Simulation summary

With DFT-LDA, we obtain for zirconium tritelluride [P21/m, No. 11] a volume of 28.1 Å^3/atom. In experiments on it, the volume is 28.95 Å³/atom (293 K, diffraction). Calculations on Rb5PH2 [P4/mmm, No. 123] with PBE+D3 yield an electron band mass of 0.42 m_0. With GGA-PBE, we obtain for InBNP [P3m1, No. 156] a Hill shear modulus of 73.29 GPa, a Young's modulus (Voigt–Reuss–Hill average) of 184.0 GPa, an elastic constant C11 of 233.2 GPa, an elastic constant C12 of 64.16 GPa, an elastic constant C13 of 49.26 GPa and an elastic constant C33 of 347.8 GPa. Calculations on Ru5Cu2Al3 [P2/m, No. 10] with PET-OMat-S (machine-learned potential) yield a volume of 13.3 Å^3/atom.